DFT results

1. Ga3Al5As8 [P3m1], P3m1 configuration, 12% heteroatomic pairs: HSE06@PBE calculated E_g^dir 1.631 eV
2. YScAl2N4 [Pmmm]: DFT-PBEsol calculated E_g^dir 0.650 eV
3. PbSrTi2O6 [P4/mmm]: rev-vdW-DF2 calculated E_g^dir 1.969 eV
4. Sn2GeSi3N8 [Pm], uniaxial strain ε = +1.2% along [001]: DFT-PBE calculated E_g^dir 1.682 eV
5. Cd2HgZnSe4 [Cm], (001)-plane biaxial strain: +1%: DFT-PBE (remark: doubtful: the gap is so narrow that the bands may be crossed or inverted) calculated E_g^dir 0.111 eV
6. Pb2ZrTiO6 [P4mm]: DFT (LDA) calculated E_g^dir 2.781 eV
7. Y2GeSiO7 [Cm]: DFT-PBE calculated E_g^dir 4.384 eV
8. cubic BP, ε = -3% along [110], all other strain components zero: PBE+D3(BJ) calculated E_g^dir 2.995 eV [experiment: BP (F-43m): smallest direct gap = 4.25 eV (film, photo- and electroreflectance)]